Crystal & Symmetry & System & Theory & Cell volume per atom [A^3/atom] & lab value \\
\hline
NaNbS$_2$ & P6$_3$/mmc & biaxially strained by -2.25% in the (0001) plane & PET-MAD-S 1.6 (machine-learned potential) & 17.3 & unstrained NaNbS2 (P63/mmc): volume 17.81 Å³/atom (diffraction) \\
Ga$_3$Nb$_3$N$_8$ & Pm & biaxially strained by +2% in the (100) plane & PET-MAD-S 1.6 (machine-learned potential) & 14.2 & - \\
Zn4Se3Te & P3m1 & - & r2SCAN meta-GGA & 24.2 & - \\
SrAl2HfO6 & I-42m & - & DFT-LDA & 9.8 & - \\